Computed values

1. ZrCu₂In (#225): MS2 density of states within about 0.2 eV of the Fermi level 0.318 states/eV per atom, mean Fermi velocity 7.159 10⁵ m/s
2. HfRhCoAl (#99), at the lattice parameters of TiRhCoAl: DFT (PBEsol) density of states within about 0.2 eV of the Fermi level 0.527 states/eV per atom, mean Fermi velocity 3.516 10⁵ m/s, Drude plasma energy (mean over directions) 3.939 eV, Drude plasma energy (in the basal plane) 4.186 eV, resistivity times mean free path, ρλ (mean over directions) 13.04 10⁻¹⁶ Ω m², resistivity times mean free path, ρλ (in the basal plane) 11.87 10⁻¹⁶ Ω m²
3. hcp La (P63/mmc): DFT (LDA) (remark: doubtful) density of states within about 0.2 eV of the Fermi level 1.759 states/eV per atom
4. delta′-niobium(III) nitride (#194): DFT (LDA) density of states within about 0.2 eV of the Fermi level 0.208 states/eV per atom, mean Fermi velocity 4.648 10⁵ m/s
5. ZnSe (P63/mmc): r²SCAN+D3(BJ) (remark: doubtful) density of states within about 0.2 eV of the Fermi level 0.034 states/eV per atom
6. α-zirconium: DFT (PBE) density of states within about 0.2 eV of the Fermi level 1.009 states/eV per atom, mean Fermi velocity 3.361 10⁵ m/s, Drude plasma energy (mean over directions) 4.148 eV, Drude plasma energy (in the basal plane) 3.975 eV, Drude plasma energy (along c) 4.473 eV, resistivity times mean free path, ρλ (mean over directions) 12.70 10⁻¹⁶ Ω m²
7. B2 AuLu (Pm-3m): DFT (PBE) density of states within about 0.2 eV of the Fermi level 0.490 states/eV per atom, mean Fermi velocity 7.188 10⁵ m/s, Drude plasma energy (mean over directions) 5.773 eV, resistivity times mean free path, ρλ (mean over directions) 11.68 10⁻¹⁶ Ω m²
8. AlB2-type niobium diboride: DFT (PBEsol) density of states within about 0.2 eV of the Fermi level 0.331 states/eV per atom, mean Fermi velocity 8.339 10⁵ m/s, Drude plasma energy (mean over directions) 8.497 eV, Drude plasma energy (in the basal plane) 8.357 eV, Drude plasma energy (along c) 8.770 eV, resistivity times mean free path, ρλ (mean over directions) 6.070 10⁻¹⁶ Ω m²
9. ZrTaCu2 (P-6m2): vdW-DF-cx density of states within about 0.2 eV of the Fermi level 0.626 states/eV per atom
10. LiPd₂Sn (#225): r²SCAN+rVV10 density of states within about 0.2 eV of the Fermi level 0.376 states/eV per atom, mean Fermi velocity 9.195 10⁵ m/s
11. AlB2-type tantalum diboride (#191), biaxially strained by -1% in the (11-20) plane: DFT (PBEsol) density of states within about 0.2 eV of the Fermi level 0.312 states/eV per atom, mean Fermi velocity 9.081 10⁵ m/s, Drude plasma energy (mean over directions) 9.252 eV, resistivity times mean free path, ρλ (mean over directions) 5.762 10⁻¹⁶ Ω m², energy relative to the unstrained cell 3.839 meV/atom, mean in-plane stress, positive in tension -6.907 GPa
12. hcp elemental cadmium: DFT (PBE) density of states within about 0.2 eV of the Fermi level 0.218 states/eV per atom, mean Fermi velocity 14.34 10⁵ m/s
13. PdAuSnSb (#156): DFT (PBE) density of states within about 0.2 eV of the Fermi level 0.418 states/eV per atom, mean Fermi velocity 8.441 10⁵ m/s
14. beta-elemental tin (#141), +4.5% (001) biaxial strain, out-of-plane dimension fixed: DFT (r2SCAN) density of states within about 0.2 eV of the Fermi level 0.501 states/eV per atom, mean Fermi velocity 12.62 10⁵ m/s, Drude plasma energy (mean over directions) 8.754 eV, Drude plasma energy (in the basal plane) 9.058 eV, Drude plasma energy (along c) 8.112 eV, resistivity times mean free path, ρλ (mean over directions) 8.790 10⁻¹⁶ Ω m²
15. HfWMoC₂ (#160): DFT (r2SCAN) density of states within about 0.2 eV of the Fermi level 0.633 states/eV per atom, Drude plasma energy (mean over directions) 4.864 eV, Drude plasma energy (in the basal plane) 4.901 eV, Drude plasma energy (along c) 4.788 eV, resistivity times mean free path, ρλ (mean over directions) 9.511 10⁻¹⁶ Ω m², resistivity times mean free path, ρλ (in the basal plane) 9.110 10⁻¹⁶ Ω m²
16. Ag (Fm-3m), at 4.5 GPa: DFT (PBE) (remark: doubtful) density of states within about 0.2 eV of the Fermi level 0.257 states/eV per atom
17. L12 Ag₃In: DFT (LDA) (remark: doubtful) density of states within about 0.2 eV of the Fermi level 0.283 states/eV per atom
18. In (indium metal) (#139), +1.5% (110) biaxial strain, out-of-plane dimension fixed: DFT (r2SCAN) density of states within about 0.2 eV of the Fermi level 0.428 states/eV per atom, mean Fermi velocity 15.56 10⁵ m/s, Drude plasma energy (mean over directions) 10.52 eV, resistivity times mean free path, ρλ (mean over directions) 7.373 10⁻¹⁶ Ω m², mean in-plane stress, positive in tension 1.257 GPa; vs measured: unstrained In (I4/mmm): plasma energy 10.9 eV (unrestricted Drude plus two-Lorentz fit)
19. NbMoN2 (P63/mmc): RPBE density of states within about 0.2 eV of the Fermi level 0.300 states/eV per atom
20. β1-Cu₃Al (#225), biaxially strained by +0.8% in the (001) plane: LDA (VWN) density of states within about 0.2 eV of the Fermi level 0.263 states/eV per atom, mean Fermi velocity 11.93 10⁵ m/s
21. rhombohedral elemental antimony (#166): PBE+D3(BJ) (remark: doubtful) density of states within about 0.2 eV of the Fermi level 0.078 states/eV per atom
22. B2 ScAg (#221), +1% [001] uniaxial strain: DFT (PBEsol) density of states within about 0.2 eV of the Fermi level 0.838 states/eV per atom, mean Fermi velocity 4.442 10⁵ m/s, Drude plasma energy (mean over directions) 5.013 eV, Drude plasma energy (in the basal plane) 4.983 eV, Drude plasma energy (along c) 5.072 eV, resistivity times mean free path, ρλ (mean over directions) 10.27 10⁻¹⁶ Ω m²
23. fluorite-type cobalt disilicide: DFT (PBE) density of states within about 0.2 eV of the Fermi level 0.354 states/eV per atom, mean Fermi velocity 7.314 10⁵ m/s
24. TiAgPt2 (P-6m2): vdW-DF2 density of states within about 0.2 eV of the Fermi level 0.721 states/eV per atom, mean Fermi velocity 4.789 10⁵ m/s